- Tl2Cd3Sb3 (space group P-1), Ga incorporated on the Cd sublattice (3-fold site), 1 out of 12: DFT-PBEsol substitution energy 0.32 eV
- InPd6La2(10-11) surface (space group P-3m1), slab thickness = 3.9 Å: SG4 work function 2.96 eV
- MgSe2 (space group R-3m), neutral Mg vacancy, supercell of 24 atoms, under selenium-rich conditions: PBEsol+D3 (remark: doubtful: it includes the strain energy of another functional's geometry) formation energy 1.40 eV
- BaSe3 (space group Pc), neutral Se vacancy (site 1 of 3), 32-atom cell: evGW0@r²SCAN calculated widest gap near the Fermi level 1.899 eV, calculated gap between filled and empty levels 1.899 eV; vs measured: undoped BaSe3 (P-421m): band gap = 1.6 eV (powder, optical absorption edge)
- Sc2Pd5Al (space group Pbam), La substituting for Sc, 1 in 8: HSE12 density of states within about 0.4 eV of the Fermi level 0.360 states/eV per atom
- Ir5V(010) surface (space group Cmmm), slab thickness = 11.4 Å: DFT-PBEsol surface energy 3.05 J/m2
- HfZr3Ti4Ge4 (space group Amm2): DFT (r2SCAN) mean distance from Zr to its 5 nearest neighbours 2.795 Å
- corundum-type In2O3 (space group R-3c), Cu substituting for In, 25% Cu: PBEsol+SOC net spin moment of the cell 1.996 μB, largest spin moment on one atom 0.876 μB, largest orbital moment on one atom, in size 0.082 μB